First-principles data

crystal & space group & theory & remark & atomic volume [Å³ per atom] & lab value \\
\hline
BaCuSn$_{3}$ & I4mm & PBEsol & - & 26.0 & - \\
Zr3TaPt2Ge4 & Cm & PBEsol & - & 17.3 & - \\
Sr2CaPbSe4 & P2/m & r2SCAN & - & 29.5 & - \\
CuGe$_{2}$As$_{3}$ & Cc & PET-OMAD-S (machine-learned potential) & - & 21.8 & - \\
Ni$_{5}$PdAgBi & Amm2 & HSE06 & doubtful: the cell isn't fully relaxed & 14.2 & - \\
Ag$_{7}$Al & Immm & MACE-MPA-0 (machine-learned potential) & - & 17.7 & - \\
Ti$_{3}$SnC & Pm$\bar{3}$m & MACE-MPA-0 (machine-learned potential) & - & 15.0 & - \\
Ag$_{2}$SiS$_{3}$ & Cmc2$_{1}$ & PET-OMAD-S (machine-learned potential) & - & 20.5 & - \\
AuAg4In & P-1 & PBEsol & - & 17.4 & - \\
Ce$_{2}$Fe$_{2}$O$_{3}$S$_{2}$ & I4/mmm & PBEsol & - & 13.6 & - \\
PtB2 & Pmmn & PBEsol & - & 9.8 & - \\
Zn$_{3}$Cd$_{3}$Sn$_{5}$GeAs$_{12}$ & P1 & MACE-MPA-0 (machine-learned potential) & - & 27.3 & - \\
Fe6Mn2Co & R-3 & PET-OMat-S (machine-learned potential) & - & 11.3 & - \\
CdMg$_{2}$HgS$_{3}$Se & Amm2 & PBEsol & - & 24.6 & - \\
ScSb$_{5}$Se$_{3}$Te$_{6}$ & Cm & r2SCAN+D3(BJ) & - & 30.6 & - \\
Pb$_{2}$GeO$_{4}$ & Fddd & PBEsol0 & - & 15.9 & - \\
Ba$_{3}$Ga$_{4}$Si$_{2}$ & C2/m & PET-OMat-S (machine-learned potential) & - & 28.1 & - \\
BaMg$_{2}$Sb$_{2}$ & P$\bar{3}$m1 & r2SCAN & - & 32.6 & volume = 31.92 Å³/atom (diffraction) \\
VRh$_{2}$ & Fmmm & PET-MAD-S 1.6 (machine-learned potential) & - & 13.6 & - \\
SrMgO$_{2}$ & P3$_{1}$21 & WC & - & 15.4 & - \\
Sn$_{6}$Se$_{5}$ & C2/m & PBEsol & - & 26.1 & - \\
Cu$_{6}$SeS$_{3}$Cl$_{4}$ & R3 & r2SCAN & - & 20.8 & - \\
K$_{2}$AuBr$_{4}$ & P4/mmm & rSCAN & - & 34.1 & - \\
TiNb$_{5}$Co$_{6}$ & Immm & PET-OMat-S (machine-learned potential) & - & 14.1 & - \\
Hf$_{4}$ZrC$_{2}$N$_{3}$ & C2/m & PET-OMAD-S (machine-learned potential) & - & 11.8 & - \\
Hf$_{2}$TiTaS$_{2}$Te$_{5}$Se & Pm & rVV10 & - & 27.3 & - \\
La2AsSb & P4/mmm & PET-MAD-S 1.6 (machine-learned potential) & - & 32.2 & - \\
Ta$_{3}$NbPd$_{8}$ & Immm & PBEsol & doubtful: it relaxed to a cell whose proportions differ from the given one's by over 8% & 15.5 & - \\
HfTiPd$_{2}$Cu$_{2}$Al$_{2}$ & P$\bar{4}$m2 & PBEsol & - & 14.7 & - \\
CoCuInSb & Pmn21 & PBEsol & - & 16.3 & - \\
AgCuGa$_{2}$Se$_{4}$ & Amm2 & revTPSS & - & 23.4 & - \\
La$_{2}$Pt$_{2}$NiPd$_{7}$ & C2/m & r2SCAN & - & 18.0 & - \\